Band gap: calculated and measured

RbPb2Br5 (I4/mcm)
- calculated, DFT-PBE: 3.04 eV
- calculated, DFT-r2SCAN: 3.41 eV
- calculated, DFT-PBEsol: 2.94 eV
- lab: 3.42 eV (optical gap, polarized optical absorption edge)
- lab: 3.36 eV (optical gap, tetragonal (NH4)Pb2Br5 type, powder, 300 K, diffuse reflectance UV-Vis)
- lab: 3.51 eV (optical gap, tetragonal layered, powder, optical absorption spectroscopy)

kuksite (Pb3Zn3(TeO6)(PO4)2)
- calculated, DFT-r2SCAN: 3.78 eV
- calculated, r2SCANh: 4.58 eV
- calculated, DFT-HSE06: 4.72 eV
- lab: 4.9 eV (trigonal)

RbV3Sb5 (P6/mmm)
- calculated, DFT-PBEsol: 0.00 eV
- calculated, r2SCAN+rVV10: 0.00 eV
- lab: 0 eV (a metal, no gap)

C54 TiSi2 (Fddd)
- calculated, DFT-HSE06: 0.00 eV
- calculated, DFT-PBE: 0.00 eV
- calculated, DFT-PBEsol: 0.00 eV
- lab: 0 eV (face-centred orthorhombic, a metal, no gap)